Calculated properties

We ran PET-OMat-S (machine-learned potential) on As2FeMo (space group Pmn2_1) (-4.5% (100) biaxial strain) and found that its cell volume per atom is 15.0 Å³/atom.
When B4N3P (space group Amm2) is calculated with PET-OMat-S (machine-learned potential), the Debye temperature Θ_D from the average sound velocity is 1396 K.
When FeRuTa2 (space group P4/mmm) (lattice fixed to that of V2RuFe) is calculated with LDA, the magnetic moment is 0.23 μ_B/atom.
Measurements on unstrained FNa (Fm-3m) find a band gap of 11.5 eV. We ran PBE0@PBE on rock-salt FNa (space group Fm-3m) (+1% strain applied along the [110] axis) and found that its calculated minimum vertical band gap is 8.979 eV.